W3MoSe8 in P-6m2 / PBE+D3(BJ) / calculated smallest direct gap: 1.290 eV
Mg2H2SnO5 in Imm2 / PBE0@PBE / calculated smallest direct gap: 5.042 eV
beta-quartz SiO$_{2}$, uniaxial [0001] strain of +1% / DFT-HSE06 / calculated smallest direct gap: 7.665 eV; vs experimental value: unstrained SiO2 (P42/mnm): optical gap = 8.75 eV (single crystal, 290 K, optical absorption threshold)
MgPbTi2O6 in I4mm / PBE0 / calculated smallest direct gap: 5.152 eV
Na$_{4}$MgTe$_{2}$Cl$_{2}$ in I4/mmm, uniaxial [110] strain of -1.5% / DFT-HSE06 (remark: doubtful: the step to a band edge, which was taken from another method's bands, may not hold here) / calculated smallest direct gap: 1.980 eV
ScInO3 in R32 / DFT-PBEsol / calculated smallest direct gap: 3.073 eV
In$_{3}$ClBr$_{2}$ in P$\bar{6}$m2 / HSE06@PBE / calculated smallest direct gap: 1.454 eV
ZrHf$_{2}$SiO$_{8}$ in P3m1, external pressure of 8 GPa / DFT-PBEsol / calculated smallest direct gap: 4.632 eV
ordered LiTa$_{0.5}$Nb$_{0.5}$S$_{3}$ in R3 / HSE06@PBE / calculated smallest direct gap: 1.419 eV
K3LiO2 in Pn-3m / DFT-HSE06 / calculated smallest direct gap: 2.955 eV
lanthanum scandium aluminum oxide LaScAl$_{2}$O$_{6}$ in Fm$\bar{3}$m / GW (G₀W₀@PBE) / calculated smallest direct gap: 3.319 eV
CdBe$_{3}$S$_{2}$Se$_{2}$ in P3m1, external pressure of 8 GPa / DFT-PBEsol / calculated smallest direct gap: 0.896 eV
W4S3Se5 in P3m1, P3m1 order with 10% unlike pairs / RPBE / calculated smallest direct gap: 1.037 eV
ordered Mo$_{0.25}$W$_{0.75}$S$_{2}$ in R3m / DFT (LDA) / calculated smallest direct gap: 1.603 eV; vs experimental value: Mo0.25W0.75S2 (alloy, P63/mmc): band gap = 2.27 eV (1 layer, 300 K, scanning tunnelling spectroscopy)
sinoite (Si$_{2}$N$_{2}$O) / GW (G₀W₀@PBE) / calculated smallest direct gap: 7.064 eV
indium gallium zinc oxide InGaZnO$_{4}$ in R3m / DFT-HSE06 / calculated smallest direct gap: 3.099 eV; vs experimental value: InGaZnO4 (R-3m): band gap = 3.27 eV (powder, optical gap)